DFT-r2SCAN predicts that Zn2SiGeAs4 (I-4) has a polycrystalline shear modulus in the Voigt-Reuss-Hill approximation of 46.09 GPa, a VRH Young's modulus of 114.3 GPa, a highest Γ-point phonon frequency of the simulation cell of 383.5 1/cm, an enthalpy of mixing ΔH_mix from the I-42d end members ZnGeAs2 and ZnSiAs2 of 0.236 meV/atom, a Voigt-Reuss-Hill Poisson ratio ν_VRH of 0.240 and a polycrystalline longitudinal sound velocity of 5.183 km s⁻¹.

DFT-PBEsol gives the (001) surface of FeNi2 (P2/m, No. 10) (18.1 Å thin film) a density of electronic states g(E) within roughly 0.2 eV on either side of the Fermi level of 0.978 states/eV per atom, a spin polarization near EF of -66.46 % and a largest local magnetic moment (spin contribution) of 2.845 μB.

DFT-PBE gives the (110) surface of Na2ClF (P4/mmm, No. 123) (5.3 Å thin film) a conduction band minimum below the vacuum level of 1.81 eV.

DFT-PBEsol gives the (110) surface of rock-salt CaTe (Fm-3m) (6.7 Å film) an IP of 3.95 eV.

DFT-PBE predicts that the (11-20) surface of SrMn2As2 (P-3m1, No. 164) (7.9 Å thin film) (remark: not the ground state) has a magnetic moment per atom of 1.18 μB per atom.

PW91 gives the (001) surface of anatase HfO2 (I41/amd) (13.2 Å film) a conduction band minimum below the vacuum level of 2.48 eV. Experimentally, HfO2 (phase not stated) has an electron affinity of 2.5 eV.

DFT (LDA) predicts that antifluorite Na2Se (Fm-3m, No. 225) has a mean atomic volume of 24.5 A^3/atom. In experiments on it, the volume is 26.31 Å³/atom (diffraction).

PET-OMat-S (machine-learned potential) predicts that the (11-20) surface of ScInGaN3 (P3m1, No. 156) (6.3 Å thin film) has a surface formation energy of 1.49 J/m^2.